Simulation summary

1. Mg2CdSn2S5 (space group I4/mmm): WC density of states within about 0.2 eV of the Fermi level 0.157 states/eV per atom
2. TiNi4Al (space group F-43m), -0.8% equibiaxial strain in (001): r2SCAN density 7.227 g/cm³, mean distance to the nearest neighbour 2.444 Å, shortest distance from Ni to its first shell of neighbours 2.307 Å, longest distance from Ni to its first shell of neighbours 2.335 Å, strain normal to the (001) plane 0.880 %
3. Sr2TiSnO6 (space group Fm-3m), -2.4% [110] uniaxial strain: PET-OMat-S (machine-learned potential) volume 12.9 Å³ per atom
4. Sr2ZrTiO6 (space group P4mm), at 6 gigapascals: PBEsol change in volume -3.665 %
5. NbSn2SSe5, 2D form: r2SCAN (remark: doubtful) work function 5.46 eV
6. Cd2Hg2ZnTe5 (space group R3m), -0.75% equibiaxial strain in (0001): PBEsol volume 33.6 Å³ per atom
7. tetragonal dimanganese antimonide (space group P4/nmm): PBE density of states within about 0.4 eV of the Fermi level 0.863 states/eV per atom, largest spin moment on one atom 3.189 μB [experiment: ordered moment 3.9 μB (for Mn, site II, neutron diffraction)]
8. GaAlAsSb (space group P3m1): PET-OMAD-S (machine-learned potential) shear modulus (Hill average) 28.77 GPa, Young's modulus (Hill average) 73.31 GPa, elastic constant C11 91.48 GPa, elastic constant C12 36.64 GPa, elastic constant C13 28.50 GPa, elastic constant C33 118.1 GPa
9. Si5C3Ge2 (space group Imm2): PET-MAD-S 1.6 (machine-learned potential) shear modulus (Hill average) 97.38 GPa, Young's modulus (Hill average) 237.3 GPa, Poisson's ratio (Hill average) 0.218, longitudinal speed of sound in a polycrystal 8.303 km/s, transverse speed of sound in a polycrystal 4.984 km/s, elastic Debye temperature 687.2 K
10. MoW3Se6Te2, 2D form, ε_yy = +2%, other strain components zero, y in-plane and ⊥ shortest lattice vector: PBE (remark: doubtful) ionization potential 4.81 eV
11. cubic KCdF3 (space group Pm-3m): HSE06 calculated band gap 5.05 eV
12. 33R-silicon carbide: PBE lattice constant a 3.095 Å, lattice constant c 83.53 Å, density 3.171 g/cm³, mean distance to the nearest neighbour 1.895 Å, shortest distance from C to its first shell of neighbours 1.894 Å, longest distance from C to its first shell of neighbours 1.904 Å [experiment: a = 3.08, c = 83.1 Å (33R); SiC (phase not stated): density 3.2 g/cm³ (fibre)]
13. Zn7S4Se3 (space group R3m), R3m order with 43% unlike pairs: PBE calculated band gap 1.37 eV
14. In4TeSeS2, 2D form: optB86b-vdW (remark: doubtful) ionization potential 6.01 eV
15. Ti2TaNbSi8 (space group Pm): PBEsol volume 14.3 Å³ per atom
16. Bi2RuFeO6 (space group C2/m), at 3 GPa: r2SCAN volume 12.4 Å³ per atom
17. CsRbPt3S4 (space group Fmm2): r2SCAN volume 26.5 Å³ per atom
18. HfSn2SiO8 (space group C2/m): PBE energy of formation -2.28 eV per atom
19. Ba2HfZrO6 (space group P4/mmm), using the Pb2HfZrO6 cell parameters: PBEsol mean electron mass 0.46 electron masses
20. InGa2Al3N6 (space group Cm), uniaxial strain ∥ [001]: +1%, transverse dimensions constant: LDA calculated band gap 1.96 eV
21. Ba2SrWO6 (space group R-3), -0.5% [0001] uniaxial strain: MACE-MPA-0 (machine-learned potential) volume 16.5 Å³ per atom
22. Sn4SSe5Te2 (space group P3m1), +3% biaxial (0001) strain at constant perpendicular cell length: PBE+D3 (remark: doubtful) energy relative to the unstrained cell 15.81 meV/atom
23. cadmium antimonide (space group Fm-3m): r2SCAN volume 26.7 Å³ per atom [experiment: CdSb (Pbca): volume 28.46 Å³/atom (diffraction)]
24. α-zinc phosphide (space group P4_2/nmc): PBEsol energy of formation -0.17 eV per atom [experiment: formation enthalpy -159.1 kJ/mol (298 K)]
25. YInO3 (space group R32), on the lattice of YScO3: PBEsol lowest optical phonon at the zone centre (negative if imaginary) 143.3 cm⁻¹, mean electronic relative permittivity 4.430, long-wavelength refractive index (mean over directions) 2.105, birefringence (extraordinary less ordinary index) -0.088
26. GaAl2B2N5 (space group R3m), -1.2% [0001] uniaxial strain: PBE lowest optical phonon at the zone centre (negative if imaginary) 111.8 cm⁻¹, mean electronic relative permittivity 5.017, long-wavelength refractive index (mean over directions) 2.240, birefringence (extraordinary less ordinary index) -0.049
27. GeCrTe3, 2D form, isotropic in-plane strain of +4%: r2SCAN net moment 0.60 μB per atom
28. In2NP (space group P3m1): PET-OMat-S (machine-learned potential) energy of formation 0.07 eV per atom
29. LaYTi2O6 (space group P4/mmm), at 9 gigapascals: PBEsol change in volume -3.983 %
30. cadmium dolomite (MgCdC2O6), +1.8% shear deformation between [1-100] and [0001]: PBE (remark: doubtful) hole mass (harmonic mean over directions) 2.937 m_e
31. Zn3SeTe2 (space group P-3m1): MACE-MPA-0 (machine-learned potential) shear modulus (Hill average) 24.84 GPa, Young's modulus (Hill average) 64.73 GPa, elastic constant C11 84.88 GPa, elastic constant C12 39.50 GPa, elastic constant C13 38.07 GPa, elastic constant C33 91.46 GPa
32. Ni3Cu3Sn2 (space group Pmm2), +1.2% equibiaxial strain in (001): PET-OMat-S (machine-learned potential) energy relative to the unstrained cell 1.878 meV/atom, mean in-plane stress, positive in tension 1.829 GPa